First-principles data

[PBEsol] NiCo4Rh in P3m1: magnetic moment per atom = 1.3 μB/atom
[PBE] VWNbO6 in Cm: magnetic moment per atom = 0.2 μB/atom
[r2SCAN] FeNiF4 in Cmmm: magnetic moment per atom = 0.3 μB/atom
[PBEsol] PdNi in R-3m, +2% biaxial strain in the (0001) plane: magnetic moment per atom = 0.5 μB/atom
[PBEsol] Cr2MnO4 in F-43m, -1% biaxial strain in the (001) plane: magnetic moment per atom = 0.9 μB/atom; vs expt.: unstrained Cr2MnO4 (Fd-3m): saturation moment per atom = 0.176 μB
[PBE+U] Pd6GdAs4 in P-6m2: magnetic moment per atom = 0.0 μB/atom
[PBE] TiCuPt in F-43m: magnetic moment per atom = 0.3 μB/atom
[PBEsol] MnP-type FeP, -3% biaxial strain in the (010) plane, other dimensions held: magnetic moment per atom = 0.0 μB/atom
[PBE+U] GdEuBr5 in C2/c: magnetic moment per atom = 2.0 μB/atom
[AM05] Heusler Ni2MnSn in Fm-3m: magnetic moment per atom = 1.0 μB/atom; vs expt.: saturation moment per atom = 0.97 μB (low-temperature magnetization)
[PBEsol] TaRuLaNaO6 in F-43m: magnetic moment per atom = 0.1 μB/atom
[TPSS] L12 FePd3 in Pm-3m: magnetic moment per atom = 1.1 μB/atom; vs expt.: saturation moment per atom = 1.147 μB (experimental moment per unit cell)